Computed values

SnInLaSc (No. 216) by DFT (PBEsol) => DOS near E_F (about ±0.2 eV) 1.020 states/eV per atom, mean Fermi velocity ⟨v_F⟩ 3.206 10⁵ m/s, isotropically averaged Drude plasma energy 4.083 eV, ρ_0λ averaged over transport directions 14.98 10⁻¹⁶ Ω m²
rhombohedral Bi2Se3 (R-3m), -1.2% uniaxial strain along [11-20] by optB88-vdW => mean atomic volume 29 Å³ per atom [experiment: unstrained Bi2Se3 (R-3m): volume 28.38 Å³/atom (diffraction)]
CdI2-type HfSe₂, -1.2% (0001) biaxial strain by DFT-LDA => E(ε) − E(0) 3.473 meV per atom, average in-plane stress (tensile positive) -1.638 GPa
2H-ZnSe, -1.5% (101̄0) biaxial strain by DFT (PBEsol) => E(ε) − E(0) 3.988 meV per atom, average in-plane stress (tensile positive) -1.788 GPa
Al₆CuRh (No. 225) by PET-OMAD-S (machine-learned potential) => modulus of rigidity (Hill average) 29.34 GPa, Young's modulus E in the Hill approximation 81.68 GPa, elastic modulus C11 183.3 GPa, elastic modulus C12 97.51 GPa, elastic modulus C44 22.64 GPa, Hill-averaged Poisson ratio 0.392
WZrGeSi₃ (No. 99) by DFT (r2SCAN) => resistivity ρ at 300 K 20 μΩ cm
Tl₂MgSe₄ (No. 111) by PET-OMAD-S (machine-learned potential) => elastic modulus C44 19.81 GPa, Hill-averaged Poisson ratio 0.285, polycrystalline longitudinal sound velocity 2.711 km s⁻¹, polycrystalline transverse sound velocity 1.486 km s⁻¹, Debye temperature derived from elastic moduli 161.3 K
FeGe2 (I4/mcm), -0.8% uniaxial strain along [001] by DFT (r2SCAN) => mean atomic volume 14 Å³ per atom
ZnCsRbO₂ (No. 107) by r²SCAN+D3(BJ) => mean atomic volume 25 Å³ per atom
CsRb3Te2 (P-4m2) by SevenNet-l3i5+D3(BJ) (machine-learned potential) => elastic modulus C44 4.28 GPa, Hill-averaged Poisson ratio 0.331, polycrystalline longitudinal sound velocity 2.329 km s⁻¹, polycrystalline transverse sound velocity 1.171 km s⁻¹, Debye temperature derived from elastic moduli 104.5 K
In₃P₂As (No. 115) by HSE12 => theoretical band gap 1.3 eV
NiCoBaSb₂ (No. 119) by DFT (PBEsol) => magnetic moment per atom 0.2 μB/atom
BiPtTe (No. 31) by hybrid DFT (HSE06) => DOS near E_F (about ±0.2 eV) 0.425 states/eV per atom
CsH₂I (No. 59) by WC => mean atomic volume 30 Å³ per atom
Pd₂NiMg (No. 123) by MS1 (remark: doubtful) => DOS near E_F (about ±0.2 eV) 0.686 states/eV per atom, mean Fermi velocity ⟨v_F⟩ 3.286 10⁵ m/s
C49 TiSi2 (Cmcm), +4.5% uniaxial strain along [001] by rMS-RPBEl => mean atomic volume 15 Å³ per atom [experiment: unstrained TiSi2 (Fddd): volume 14.14 Å³/atom (diffraction)]
ordered Sr₀.₂₅Ca₀.₇₅O (No. 221) by hybrid DFT (HSE06) => theoretical band gap 5.0 eV
LiNbO3-type ZnGeO₃ by r²SCAN+D3(BJ)-ATM => lowest optical-branch frequency at the BZ center (negative for an imaginary mode) 126.7 cm-1, direction-averaged optical dielectric constant 4.271, long-wavelength index of refraction (isotropic average) 2.067, double refraction (n_e − n_o) -0.026
CoTa (No. 221), lattice fixed to that of VCo by HSEsol => DOS near E_F (about ±0.2 eV) 0.236 states/eV per atom, spin polarization near the Fermi level 25.20 %, maximum local spin moment 1.665 μ_B
Zr6Si2Al (P-62m) by PET-OMAD-S (machine-learned potential) => enthalpy of formation -0.6 eV/atom
In₄SiGeS₂Te₄ (No. 38) by DFT-LDA => DOS near E_F (about ±0.4 eV) 0.397 states/eV per atom
Ca₄SrBa₃Sb₄ (No. 38) by PET-OMat-S (machine-learned potential) => modulus of rigidity (Hill average) 19.60 GPa, Young's modulus E in the Hill approximation 48.02 GPa, highest zone-center phonon frequency of the computed cell 210.7 cm-1, mixing energy relative to SrCaSb and BaCaSb in the I4/mmm structure 4.647 meV per atom, Hill-averaged Poisson ratio 0.225, polycrystalline longitudinal sound velocity 3.614 km s⁻¹
Ga₄Cu₃Ti (No. 123) by hybrid DFT (HSE06) => lowest optical-branch frequency at the BZ center (negative for an imaginary mode) 76.99 cm-1
PtSnMoS₆ (No. 8) by rVV10 (remark: without LO-TO splitting) => highest-frequency Γ mode without LO–TO splitting 366 cm-1
Rh5Ni (P4/mmm) by hybrid DFT (HSE06) (remark: without LO-TO splitting) => highest-frequency Γ mode without LO–TO splitting 275 cm-1
Nb₃Ti₄ (No. 166) by DFT (PBEsol) (remark: without LO-TO splitting) => highest-frequency Γ mode without LO–TO splitting 264 cm-1
WAlS4 (C2/m) by optB88-vdW => mean atomic volume 19 Å³ per atom
TaPO₅ (No. 129), pressure: 5 GPa by DFT (PBEsol) => lowest optical-branch frequency at the BZ center (negative for an imaginary mode) -74.23 cm-1, direction-averaged optical dielectric constant 4.129, long-wavelength index of refraction (isotropic average) 2.032, double refraction (n_e − n_o) 0.092
Ba2CdSe2F2 (P-4m2) by DFT (PBEsol) => lowest optical-branch frequency at the BZ center (negative for an imaginary mode) 60.84 cm-1, direction-averaged optical dielectric constant 5.043, long-wavelength index of refraction (isotropic average) 2.246, double refraction (n_e − n_o) -0.222
HfH₂Se₂ (No. 12) by rVV10 => mean atomic volume 21 Å³ per atom
SO2 (P1) by N12-SX => theoretical band gap 4.5 eV
NiFe₇ (No. 229) by HSEsol => DOS near E_F (about ±0.2 eV) 0.461 states/eV per atom, spin polarization near the Fermi level -59.64 %, maximum local spin moment 3.057 μ_B